HfGe₃O₈ (Cmmm), (001) biaxial strain, ε = -1.2%; r2SCAN; volume: 10.0 Å³ per atom
Sc2AlInN4 (Pmm2); PBEsol; electron effective mass: 0.54 electron masses
BaSrTi2O6 (Amm2), -0.5% biaxial strain in the (010) plane; PBEsol; hole mass (harmonic mean over directions): 1.192 m_e; energy relative to the unstrained cell: 0.745 meV/atom; mean in-plane stress, positive in tension: -1.808 GPa
Hf3ZrN4 (Cmmm), on the lattice of Hf3TiN4; r²SCAN+D3(BJ)-ATM; elastic Debye temperature: 567.2 K
WO₃ (tungsten trioxide) (P-42₁m); PET-OMAD-S (machine-learned potential); volume: 13.9 Å³ per atom; vs measured: WO3 (P21/c): volume = 13.24 Å³/atom (diffraction)
Mg₆ZnO₇ (R-3m), -0.8% uniaxial strain parallel to [0001]; PBE; hole mass (harmonic mean over directions): 1.937 m_e; energy relative to the unstrained cell: 0.659 meV/atom; uniaxial stress, positive in tension: -2.462 GPa
CrTiN2 (P63/mmc); r2SCAN (remark: doubtful); density of states within about 0.2 eV of the Fermi level: 0.117 states/eV per atom; spin polarisation near the Fermi level: 14.92 %
TaWCN (P4/mmm); PBEsol; theoretical band gap: 0.00 eV